Simulation summary

Mg2Si (Fm-3m), +1% biaxial strain in the (110) plane by PBEsol => lowest zone-centre optic mode frequency (negative when imaginary) 248.6 cm-1
monoclinic zirconium oxide by PBEsol => shear modulus (VRH average) 90.58 GPa, Young's modulus (Voigt–Reuss–Hill average) 232.6 GPa, ν$_{VRH}$ 0.284, polycrystalline longitudinal elastic wave velocity v$_l$ 7.158 km/s, transverse sound velocity v$_t$ of the polycrystalline aggregate 3.933 km/s; vs experimental value: shear modulus 96 GPa (monoclinic, polycrystal, 298 K), Young's modulus 241 GPa (monoclinic), Poisson's ratio 0.3 (monoclinic, ceramic); ZrO2 (phase not stated): longitudinal speed of sound 7020 m/s (ceramic, sample density 5.70 g/cm3), transverse speed of sound 3660 m/s (ceramic, sample density 5.70 g/cm3)
ruthenium metal (Ru) (Fm$\bar{3}$m, cubic) by PBE => average volume per atom 13.8 Å3/atom; vs experimental value: Ru (P63/mmc): volume 13.55 Å³/atom (diffraction)
magnesium orthosilicate (Mg$_2$SiO$_4$) (Fd$\bar{3}$m, cubic) by LDA+U => average volume per atom 9.1 Å3/atom; vs experimental value: volume 9.36 Å³/atom (diffraction)
Ga$_4$SbN$_3$ (P$\bar{4}$3m, cubic) by PBEsol => shear modulus (VRH average) 40.60 GPa, Young's modulus (Voigt–Reuss–Hill average) 109.3 GPa, maximum phonon frequency at Γ (simulation cell) 456.6 cm-1, enthalpy of mixing ΔH$_{mix}$ from the F$\bar{4}$3m end members GaSb and GaN 512.6 meV per atom, ν$_{VRH}$ 0.346, calculated Vickers hardness (empirical relation) 6.130 GPa
gallium(III) phosphide (GaP), at 0.5 GPa by MS2 => average volume per atom 20.6 Å3/atom; vs experimental value: GaP (F-43m) at ambient pressure: volume 20.24 Å³/atom (diffraction)
MgAl2S4 (Fd-3m) by PBEsol => theoretical density 2.621 g/cm³, mean distance to the closest neighbouring atom 2.413 Å, unit-cell parameter a 10.15 Å, average S-site bond length (4 nearest neighbors) 2.419 Å
ScInN$_2$ (P$\bar{4}$m2, tetragonal) by PBEsol on HSE06 bands + SOC => 300 K ab-plane hole mobility μ$_h$ 40.66 cm²/Vs, hole drift mobility μ$_p$ (∥ c, T = 300 K) 49.86 cm²/Vs, average hole mobility in the strained plane at room temperature 40.66 cm²/Vs, hole mobility μ$_⊥$ at room temperature (perpendicular to the strain plane) 49.86 cm²/Vs
AuGaO2 (P63/mmc) by rev-vdW-DF2 => electronic DOS in a window of about ±0.2 eV centered on the Fermi energy 0.136 states/eV per atom
HfSnTe4 (I-4, no. 82) by PET-OMAD-S (machine-learned potential) => c$_{44}$ 11.03 GPa, ν$_{VRH}$ 0.228, polycrystalline longitudinal elastic wave velocity v$_l$ 2.056 km/s, transverse sound velocity v$_t$ of the polycrystalline aggregate 1.221 km/s, elastic Debye temperature θ$_D$ 122.2 K
rorisite (CaFCl), +1.5% biaxial strain in the (001) plane by PBEsol => elastic strain energy 1.615 meV per atom, direction-averaged in-plane stress σ$_{ip}$ (positive for tension) 1.181 GPa
HfNbC$_2$ (P4/mmm, tetragonal) by r²SCAN => elastic Debye temperature θ$_D$ 644.4 K